r²SCAN+D4 predicts that a Cu-on-Mg substitution in MgZnSiO₄ (Pmc2₁, #26) (1 out of 4) has a calculated largest spacing between adjacent energy levels near the Fermi level of 1.945 eV and a calculated energy gap between occupied and unoccupied states of 1.158 eV. r²SCAN+rVV10 gives an In-on-vanadium substitution in V₂PdAuS₄ (P3̄m1, #164) (1 out of 8) a ΔE_sub of 4.14 eV. rVV10 gives GeSbTe₃ (R3m, #160) an electronic density of states near the Fermi level (within about 0.2 eV) of 0.625 states/eV per atom. r²SCAN+rVV10 gives a Ga-on-Mn substitution in BaMn₂PAs (I4mm, #107) (1 out of 10) (remark: doubtful: the cells may be in different spin or electronic states, so their differences needn't come from the stated change) an electronic density of states near the Fermi level (within about 0.4 eV) of 0.510 states/eV per atom. r²SCAN predicts that a Pd-on-Fe substitution (next to 8 Fe) in Fe₃Si (Fm3̄m, #225) (4.17% Pd doping) has an electronic density of states near the Fermi level (within about 0.4 eV) of 0.712 states/eV per atom, a spin polarization around the Fermi energy of -49.65 %, a total spin moment per cell of 52.23 μB and a highest spin magnetic moment among all atomic sites of 2.707 μB. PBEsol predicts that YBiO₃ (R3̄, #148) has a volume per atom of 15.2 A^3/atom. LDA gives the (0 0 1) facet of SrGeSe₃ (C2/m, #12) (9.4 Å slab) an ionization potential (IP) of 5.08 eV. When undoped CuInS2 (I-42d) is measured, the band gap is 1.56 eV (powder, optical transmission). r²SCAN+SOC gives a Br-on-S substitution in chalcopyrite CuInS₂ (I4̄2d, #122) (1 out of 16) a calculated largest spacing between adjacent energy levels near the Fermi level of 0.215 eV and a calculated energy gap between occupied and unoccupied states of 0.000 eV. PBEsol predicts that the (100) surface of Sn2Si3C2Ge3 (I-4m2) (5.6 Å film) has an electronic density of states near the Fermi level (within about 0.2 eV) of 0.480 states/eV per atom. PBEsol gives the (1 0 0) facet of Fe₈Pt (I4/mmm, #139) (12.8 Å slab) a mean NN distance of 2.416 Å, a slab thickness between the outermost nuclei of 11.39 Å and a shortest interatomic contact of 2.355 Å. LDA gives the (0001) surface of Ag2Al3 (R-3m) (10.8 Å film) an electronic density of states near the Fermi level (within about 0.2 eV) of 0.413 states/eV per atom. HSE06 gives Pt substituting for Ir in MgScIrNi (F-43m) (1 in 8) an electronic density of states near the Fermi level (within about 0.4 eV) of 0.349 states/eV per atom. HSE06 gives Mo substituting for Hf (13-fold site) in Hf6CoGa2 (P-62m) (8.33% Mo) an electronic density of states near the Fermi level (within about 0.4 eV) of 0.621 states/eV per atom. r²SCAN+SOC predicts that a neutral In vacancy in MgSc2Au4In (R-3m) (32-atom cell, from the pure elements) (remark: doubtful: it includes the strain energy of another functional's geometry) has a defect formation enthalpy ΔHf of 1.76 eV. PBEsol predicts that a neutral Mg-on-La antisite in Ca3Mg8La (R3m) (48-atom cell, from the pure elements) has a defect formation enthalpy ΔHf of 0.50 eV. HSE06 gives a Cd-on-Bi substitution in ScBi₂AlO₆ (P2₁/c, #14) (1 out of 8) a calculated largest spacing between adjacent energy levels near the Fermi level of 3.937 eV and a calculated energy gap between occupied and unoccupied states of 0.000 eV. LDA gives Sc5Ga2Te (Fmmm) an electronic density of states near the Fermi level (within about 0.4 eV) of 1.251 states/eV per atom. PBEsol+DMFT gives CoNi2 (P-3m1) a maximum long-time d-shell magnetic moment in the paramagnetic phase of 0.956 μB, a largest unscreened (instantaneous) d-shell local moment of 1.662 μB and an effective mass enhancement of 2.322. MACE-MPA-0 (machine-learned potential) gives an Y-on-vanadium substitution (12-fold site) in V₃B₂ (P4/mbm, #127) (1 out of 18) a ΔE_sub of 3.55 eV. PBEsol+DMFT gives a neutral Ni-site vacancy (next to 12 Ni) in CoNi₇ (Fm3̄m, #225) (32-atom simulation cell) a maximum long-time d-shell magnetic moment in the paramagnetic phase of 1.267 μB and a largest unscreened (instantaneous) d-shell local moment of 1.743 μB. r²SCAN gives a Ga-on-Zn substitution in CsYZnTe₃ (Cmcm, #63) (1 out of 6) (remark: doubtful: a missing or small moment may come from starting with too little spin, or none) a calculated largest spacing between adjacent energy levels near the Fermi level of 1.353 eV and a calculated energy gap between occupied and unoccupied states of 0.000 eV. PET-OMat-S (machine-learned potential) gives a neutral In vacancy in InGaAl2N4 (I-42m) (40-atom cell, from the pure elements) a defect formation enthalpy ΔHf of 5.76 eV. HSE06 gives the (101̄1) facet of Ta₇Ir₆ (R3̄m, #166) (8.9 Å slab) an electronic density of states near the Fermi level (within about 0.2 eV) of 0.696 states/eV per atom. rev-vdW-DF2 predicts that CsAg₂Br₃ (Cmcm, #63) (remark: doubtful: it includes the strain energy of another functional's geometry) has a formation energy per atom of -1.00 eV atom⁻¹.